{"compound": "Sn₅Ge", "space_group": "F222, no. 22", "system": "ε_biax = -3% in the (001) plane", "method": "PBEsol", "a [Å]": 3.021, "lattice parameter b [Å]": 7.818, "lattice constant c [Å]": 24.96, "mass density [g/cm3]": 7.506, "nearest-neighbor distance averaged over all atoms [Å]": 2.912, "shortest center-to-vertex distance in the Ge coordination polyhedron [Å]": 2.817}
{"compound": "HfNb₃O₈", "space_group": "Immm, no. 71", "system": "ε_biax = -3% in the (001) plane", "method": "PBE", "a [Å]": 5.938, "lattice parameter b [Å]": 6.658, "lattice constant c [Å]": 7.067, "mass density [g/cm3]": 6.956, "nearest-neighbor distance averaged over all atoms [Å]": 2.003, "shortest center-to-vertex distance in the O coordination polyhedron [Å]": 1.964}
{"compound": "pyrargyrite (silver orthothioantimonite)", "observed": "a = 11.06, c = 8.73 Å (pyrargyrite), density 5.82 g/cm³ (pyrargyrite)", "method": "PBEsol", "a [Å]": 10.64, "lattice constant c [Å]": 9.116, "mass density [g/cm3]": 6.038, "nearest-neighbor distance averaged over all atoms [Å]": 2.418, "shortest center-to-vertex distance in the Sb coordination polyhedron [Å]": 2.503, "distance from antimony to the furthest atom in its first coordination sphere [Å]": 2.503}
{"compound": "ZrPbH₃", "space_group": "Cmcm, no. 63", "method": "PBE", "a [Å]": 3.790, "lattice parameter b [Å]": 11.82, "lattice constant c [Å]": 5.833, "mass density [g/cm3]": 7.664, "nearest-neighbor distance averaged over all atoms [Å]": 1.984}
{"compound": "Ni₃Te₂", "space_group": "P2₁/m, no. 11", "system": "ε_biax = +0.5% in the (001) plane", "observed": "Ni3Te2 (P21/m): a = 7.538, b = 3.793, c = 6.088 Å (database entry of the structure in J. Alloys Compd. 376, on the paper's own axes)", "method": "PBEsol", "a [Å]": 6.032, "lattice parameter b [Å]": 3.759, "lattice constant c [Å]": 7.385, "mass density [g/cm3]": 8.558, "nearest-neighbor distance averaged over all atoms [Å]": 2.510, "shortest center-to-vertex distance in the Ni coordination polyhedron [Å]": 2.477}
{"compound": "high-temperature clinoenstatite (magnesium metasilicate)", "space_group": "C2/c, no. 15", "observed": "MgSiO3 (enstatite, Pbca): density 3.2 g/cm³ (approximate value)", "method": "PBE", "a [Å]": 10.19, "lattice parameter b [Å]": 8.854, "lattice constant c [Å]": 5.374, "mass density [g/cm3]": 2.982, "nearest-neighbor distance averaged over all atoms [Å]": 1.711, "conventional-cell β [degrees]": 112.7}
{"compound": "Mo4S7Se", "space_group": "Pm", "system": "+1.5% uniaxial strain along [010]", "method": "PBE+D3(BJ)", "a [Å]": 5.458, "lattice parameter b [Å]": 3.211, "lattice constant c [Å]": 12.15, "mass density [g/cm3]": 5.360, "nearest-neighbor distance averaged over all atoms [Å]": 2.405, "shortest center-to-vertex distance in the Se coordination polyhedron [Å]": 2.518}
{"compound": "CuAu-ordered GaSb₀.₅As₀.₅", "method": "PBE", "a [Å]": 4.235, "lattice constant c [Å]": 5.983, "mass density [g/cm3]": 5.201, "nearest-neighbor distance averaged over all atoms [Å]": 2.565, "shortest center-to-vertex distance in the Ga coordination polyhedron [Å]": 2.535, "distance from gallium to the furthest atom in its first coordination sphere [Å]": 2.652}
{"compound": "W₃ReSe₈", "space_group": "P6̄m2, no. 187", "system": "pressurized to 6 GPa", "method": "PBE+D3(BJ)", "a [Å]": 3.205, "lattice constant c [Å]": 24.42, "mass density [g/cm3]": 10.47, "nearest-neighbor distance averaged over all atoms [Å]": 2.512, "shortest center-to-vertex distance in the Se coordination polyhedron [Å]": 2.511, "distance from selenium to the furthest atom in its first coordination sphere [Å]": 2.513}
{"compound": "Ba2ZrTiO6", "space_group": "P4/mmm", "system": "-2% uniaxial strain along [110]", "method": "PBE", "a [Å]": 4.122, "lattice constant c [Å]": 8.275, "mass density [g/cm3]": 6.022, "nearest-neighbor distance averaged over all atoms [Å]": 2.194, "shortest center-to-vertex distance in the Ba coordination polyhedron [Å]": 2.859, "distance from barium to the furthest atom in its first coordination sphere [Å]": 2.983}
{"compound": "Ca₂Ni₆P₅", "space_group": "I4/mmm, no. 139", "method": "PBEsol", "a [Å]": 3.825, "lattice constant c [Å]": 23.59, "mass density [g/cm3]": 5.649, "nearest-neighbor distance averaged over all atoms [Å]": 2.352, "shortest center-to-vertex distance in the Ni coordination polyhedron [Å]": 2.238, "distance from nickel to the furthest atom in its first coordination sphere [Å]": 2.705}
{"compound": "InGe₂TaTe₈", "space_group": "Cm, no. 8", "system": "uniaxially strained by +1.5% along [010]", "method": "PBE+D3(BJ)", "a [Å]": 15.21, "lattice parameter b [Å]": 3.977, "lattice constant c [Å]": 11.28, "mass density [g/cm3]": 7.134, "nearest-neighbor distance averaged over all atoms [Å]": 2.757, "shortest center-to-vertex distance in the In coordination polyhedron [Å]": 2.830}
{"compound": "gamma-TiCu", "system": "pressurized to 16 GPa", "observed": "TiCu (amorphous) at ambient pressure: density 6.25 g/cm³; TiCu (TiCu type (B11), P4/nmm) at ambient pressure: a = 3.11 Å (Ti-rich side)", "method": "PBEsol", "a [Å]": 2.981, "lattice constant c [Å]": 5.686, "mass density [g/cm3]": 7.325, "nearest-neighbor distance averaged over all atoms [Å]": 2.490, "shortest center-to-vertex distance in the Ti coordination polyhedron [Å]": 2.530, "distance from titanium to the furthest atom in its first coordination sphere [Å]": 3.036}
{"compound": "delafossite silver indium oxide", "observed": "a = 3.276, c = 18.875 Å (3-layer polytype, powder X-ray diffraction)", "method": "PBEsol", "a [Å]": 3.279, "lattice constant c [Å]": 18.82, "mass density [g/cm3]": 7.241, "nearest-neighbor distance averaged over all atoms [Å]": 2.091, "shortest center-to-vertex distance in the O coordination polyhedron [Å]": 2.063, "distance from oxygen to the furthest atom in its first coordination sphere [Å]": 2.177}
{"compound": "yttrium orthoniobate (YNbO₄)", "space_group": "P4̄m2, no. 115", "system": "pressurized to 10 GPa", "observed": "YNbO4 (C2/c) at ambient pressure: density 5.52 g/cm³", "method": "r2SCAN", "a [Å]": 3.526, "lattice constant c [Å]": 5.266, "mass density [g/cm3]": 6.235, "nearest-neighbor distance averaged over all atoms [Å]": 2.086, "shortest center-to-vertex distance in the Nb coordination polyhedron [Å]": 2.013, "distance from niobium to the furthest atom in its first coordination sphere [Å]": 2.013}
{"compound": "Mn₃Sn₂O₉", "space_group": "Cc, no. 9", "method": "PBE+U", "a [Å]": 7.036, "lattice parameter b [Å]": 18.73, "lattice constant c [Å]": 6.813, "conventional-cell β [degrees]": 121.0}
{"compound": "VReS₂Te₂", "space_group": "P6̄m2, no. 187", "system": "ε_biax = +3% in the (0001) plane", "method": "PBE+D3(BJ)", "a [Å]": 3.359, "lattice constant c [Å]": 12.04, "mass density [g/cm3]": 7.857, "nearest-neighbor distance averaged over all atoms [Å]": 2.550, "shortest center-to-vertex distance in the V coordination polyhedron [Å]": 2.393, "distance from vanadium to the furthest atom in its first coordination sphere [Å]": 2.393}
{"compound": "Zn₆B₂C₃O₃", "space_group": "Pmm2, no. 25", "method": "PBE", "a [Å]": 3.049, "lattice parameter b [Å]": 6.515, "lattice constant c [Å]": 8.348, "mass density [g/cm3]": 4.986, "nearest-neighbor distance averaged over all atoms [Å]": 1.759, "shortest center-to-vertex distance in the C coordination polyhedron [Å]": 1.424}
{"compound": "Sr₃Ti₄Cr₂O₁₅", "space_group": "C2, no. 5", "method": "PBE+U", "a [Å]": 16.61, "lattice parameter b [Å]": 3.845, "lattice constant c [Å]": 9.641, "conventional-cell β [degrees]": 102.7}
{"compound": "W3MoS2Se6", "space_group": "P3m1", "system": "-1.6% biaxial strain in the (0001) plane", "method": "PBE+D3(BJ)", "a [Å]": 3.195, "lattice constant c [Å]": 25.37, "mass density [g/cm3]": 8.776, "nearest-neighbor distance averaged over all atoms [Å]": 2.483, "shortest center-to-vertex distance in the Mo coordination polyhedron [Å]": 2.401, "distance from molybdenum to the furthest atom in its first coordination sphere [Å]": 2.520}
{"compound": "Sn₃GeSi₂N₈", "space_group": "Pm, no. 6", "system": "ε_biax = +0.8% in the (010) plane", "method": "PBE", "a [Å]": 8.432, "lattice parameter b [Å]": 3.193, "lattice constant c [Å]": 8.498, "mass density [g/cm3]": 4.980, "nearest-neighbor distance averaged over all atoms [Å]": 1.852, "shortest center-to-vertex distance in the Si coordination polyhedron [Å]": 1.736}
{"compound": "strontium lanthanum gallate (SrLaGaO₄)", "space_group": "I4mm, no. 107", "observed": "SrLaGaO4 (K2NiF4 type, I4/mmm): density 6.388 g/cm³", "method": "PBEsol", "a [Å]": 3.840, "lattice constant c [Å]": 12.48, "mass density [g/cm3]": 6.500, "nearest-neighbor distance averaged over all atoms [Å]": 2.103, "shortest center-to-vertex distance in the La coordination polyhedron [Å]": 2.360, "distance from lanthanum to the furthest atom in its first coordination sphere [Å]": 2.732}
{"compound": "NaMgSb", "space_group": "P4/nmm, no. 129", "system": "ε_biax = -2.4% in the (001) plane", "observed": "unstrained NaMgSb (P4/nmm): a = 4.653 Å", "method": "PBE", "a [Å]": 4.546, "lattice constant c [Å]": 7.803, "mass density [g/cm3]": 3.482, "nearest-neighbor distance averaged over all atoms [Å]": 3.003, "shortest center-to-vertex distance in the Mg coordination polyhedron [Å]": 2.895, "distance from magnesium to the furthest atom in its first coordination sphere [Å]": 3.600}
{"compound": "Pb3Sn2O7", "space_group": "I4/mmm", "system": "at 5 GPa", "method": "PBEsol", "a [Å]": 4.032, "lattice constant c [Å]": 20.60, "mass density [g/cm3]": 9.627, "nearest-neighbor distance averaged over all atoms [Å]": 2.146, "shortest center-to-vertex distance in the O coordination polyhedron [Å]": 2.017, "distance from oxygen to the furthest atom in its first coordination sphere [Å]": 2.052}